How well do first-principles methods describe kotoite-type Mg3(BO3)2?

Density
- calculated, r2SCAN+rVV10: 3.13 g/cm³
- calculated, PBE0: 3.1 g/cm³
- calculated, HSE06: 3.1 g/cm³
- calculated, derived from the RPA on the volume (on r2SCAN's orbitals): 3.103 g/cm³
- calculated, PBEsol: 3.101 g/cm³
- calculated, r2SCAN: 3.1 g/cm³
- calculated, PBE: 3.013 g/cm³
- experiment: 3.1 g/cm³ (kotoite, natural mineral)
- experiment: 3.04 g/cm³ (kotoite, given as specific gravity)

Volume
- calculated, LDA: 8.96 Å³/atom
- calculated, PBE0: 9.28 Å³/atom
- calculated, HSE06: 9.28 Å³/atom
- calculated, revPBE: 9.84 Å³/atom
- calculated, PBE+D3: 9.34 Å³/atom
- calculated, RPBE: 9.91 Å³/atom
- calculated, PBE: 9.545 Å³/atom
- calculated, PET-OMat-S (machine-learned potential): 9.586 Å³/atom
- calculated, r2SCAN: 9.27 Å³/atom
- calculated, B3LYP: 9.45 Å³/atom
- calculated, PBEsol: 9.275 Å³/atom
- calculated, r2SCAN+D3: 9.16 Å³/atom
- calculated, revPBE+D3: 9.33 Å³/atom
- calculated, BLYP: 9.77 Å³/atom
- experiment: 9.29 Å³/atom (diffraction)

Static dielectric constant
- calculated, PBE: 7.83
- calculated, r2SCAN+rVV10: 7
- calculated, r2SCAN+D4: 7.02
- calculated, HSEsol: 7.05
- calculated, PBE0: 7.25
- calculated, PBEsol: 7.52
- calculated, r2SCAN0: 6.84
- calculated, RPBE: 8.21
- calculated, HSE06: 7.27
- calculated, PBE+D3: 7.48
- calculated, B3LYP: 7.51
- calculated, r2SCANh: 6.99
- calculated, LDA: 7.25
- calculated, r2SCAN: 7.1
- experiment: 7.2 (ceramic, at 16 GHz)